At the SCAN+rVV10 level, 1T-HfSe2 (space group P-3m1) (at 6 GPa) (remark: doubtful: the gap is so narrow that the bands may be crossed or inverted) shows a calculated min. direct gap of 1.332 eV. Measurements on HfSe2 (1T, P-3m1) at ambient pressure find a smallest direct gap of 2.02 eV (reflectivity).

According to M08-HX, Ca3STe2 (space group P-3m1) has a calculated min. direct gap of 5.218 eV.

According to HSE06 hybrid DFT, Cd2SeTe (space group P-4m2) has a calculated min. direct gap of 1.316 eV.

According to SCAN0, Ge2ClF5 (space group I4mm) has a calculated min. direct gap of 6.360 eV.

At the r2SCAN meta-GGA level, BaNiO3 (space group P63mc) (uniaxial [1-100] strain of +1.6%) (remark: doubtful) shows a calculated min. direct gap of 1.716 eV.

At the HISS level, Cd2GeSiSb4 (space group I-4) (pressurized to 3 GPa) shows a calculated min. direct gap of 1.209 eV.

According to r2SCAN meta-GGA, Rb2Li2ThO4 (space group C2/m) ((010)-plane biaxial strain: +1.5%) has a calculated min. direct gap of 4.170 eV.

According to HSE06 hybrid DFT, AuBiOSe (space group Cmme) (keeping the AuBiOS lattice) (remark: doubtful) has a calculated min. direct gap of 0.900 eV.

At the HSE06 hybrid DFT level, MgSiSb2 (space group Pna21) shows a calculated min. direct gap of 1.573 eV.

At the GLLB-SC level, GeS2 (space group I-42d) shows a calculated min. direct gap of 4.387 eV.

According to GW (G₀W₀@r²SCAN), AlB2P2As (space group I-4m2) ((001)-plane biaxial strain: -1%) has a calculated min. direct gap of 1.597 eV.

At the M08-HX level, InAl4P4Sb (space group R3m) (+3% strain along the [11-20] axis, no transverse cell relaxation) shows a calculated min. direct gap of 3.524 eV.

At the GLLB-SC level, Cs2CaCd2Se4 (space group C2/m) ((010)-plane biaxial strain: -3%) shows a calculated min. direct gap of 2.978 eV.

At the DFT-LDA level, CsK2I3 (space group P-3m1) shows a calculated min. direct gap of 3.502 eV.

At the DFT (PBEsol) level, Ca2SnF8 (space group C2/m) (+2.25% [010]/[001] shear strain) shows a calculated min. direct gap of 4.748 eV.

According to HSE06 hybrid DFT, NaGeAs (space group P63mc) (keeping the NaGeP lattice) has a calculated min. direct gap of 2.018 eV.